formula  space group  system  theory  remark  result  expt.
Ba2CaZn3O3S3  R3  -4.5% biaxial strain in the (0001) plane, other dimensions held  DD-r²SCANH  -  calculated minimum vertical band gap 4.991 eV  -
NbO  Pm-3m  (110)-plane biaxial strain: +2%  SevenNet-0 (machine-learned potential)  -  V/N 13.1 Å3/atom  unstrained NbO (Pm-3m): volume = 12.44 Å³/atom (diffraction)
WMoRu  P4/nmm  -  DFT-r2SCAN  -  ρλ along the c-axis 25.66 10⁻¹⁶ Ω m²  -
Y3LuB4  Cm  -  MACE-MPA-0 (machine-learned potential)  without LO-TO splitting  highest-frequency Γ mode without LO–TO splitting 902 cm-1  -
Ag4Al3  Immm  (001)-plane biaxial strain: +1%  DFT-PBEsol  -  DOS within ~0.2 eV of EF 0.280 states/eV per atom; elastic strain energy 1.488 meV atom⁻¹; average in-plane stress (tensile positive) 1.471 GPa  -
AlB2-type MgB2  P6/mmm  -  DFT-r2SCAN  -  V/N 9.5 Å3/atom  volume = 9.68 Å³/atom (diffraction)
L12 TiPt3  -  with the lattice vectors of HfPt3  DFT (LDA)  without LO-TO splitting  highest-frequency Γ mode without LO–TO splitting 149 cm-1  -
ordered Ge0.75Sn0.25O2  C2/m  -  DFT-PBEsol  without LO-TO splitting  highest-frequency Γ mode without LO–TO splitting 792 cm-1  -
α-V2O5  Pmmn  (100)-plane biaxial strain: +3%  DFT-r2SCAN  -  lowest q = 0 optical phonon frequency ν_opt (minus sign if imaginary) 69.86 cm-1; relative permittivity εr (electronic contribution, averaged over directions) 4.812; mean long-wavelength refractive index 2.194  unstrained V2O5 (Pmmn): electronic permittivity = 4, refractive index = 2.42
YZnNiSn2  I-4m2  -  mTASK  -  DOS within ~0.2 eV of EF 0.210 states/eV per atom  -
Ca2PdIn  Cmmm  -  DFT (LDA)  -  calculated band-gap energy 0.00 eV  -
Al6P3As2Sb  Pmm2  -  GFN1-xTB (tight binding)  -  V/N 22.0 Å3/atom  -
LaCu2Al  P6_3/mmc  -  DFT-r2SCAN  -  heat of formation -0.34 eV/atom  -
Ca2IrH5  I4mm  -  DFT-HSE06  -  calculated band-gap energy 1.58 eV  -
RuIrGa2  P4/mmm  -  PET-MAD-S 1.6 (machine-learned potential)  -  bulk modulus 197 GPa  -
c-BP  -  -2% uniaxial strain parallel to [110]  DFT-r2SCAN  -  elastic strain energy 6.069 meV atom⁻¹; uniaxial tensile stress (negative in compression) -8.468 GPa  -